We ran r2SCAN meta-GGA on Pb3ZrNb2O9 (P4mm) and found that its average volume per atom is 13.9 Å³ per atom.
We ran rVV10 on trigonal NbWTa₂S₃Te₃Se₂ (P3m1) (-3% biaxial strain in the (0001) plane) and found that its average volume per atom is 22.2 Å³ per atom.
We ran DFT (PBE) on orthorhombic Hf₄Ti₄Si₅ (Cmmm) (+1.5% biaxial strain in the (001) plane) and found that its average volume per atom is 18.7 Å³ per atom.
We ran MACE-MPA-0 (machine-learned potential) on tetragonal MoPd₂NiGe₂ (P4̄m2) and found that its average volume per atom is 15.0 Å³ per atom.
When La2IrIn8 (P4/mmm) is measured, the volume is 24.79 Å³/atom (293 K, diffraction). When tetragonal La₂IrIn₈ (P4/mmm) is calculated with DFT (PBEsol), the average volume per atom is 24.3 Å³ per atom.
In experiments on unstrained Ge (Fd-3m), the volume is 22.63 Å³/atom (298 K, diffraction). We ran r2SCAN meta-GGA on 4H-Ge (+1% biaxial strain in the (0001) plane) and found that its average volume per atom is 23.3 Å³ per atom.
We ran r2SCAN meta-GGA on cubic ordered Al₀.₂₅Ga₀.₇₅P (P4̄3m) and found that its average volume per atom is 20.6 Å³ per atom.
We ran PET-OMat-S (machine-learned potential) on trigonal MnNbP₂ (P3̄m1) and found that its average volume per atom is 14.7 Å³ per atom.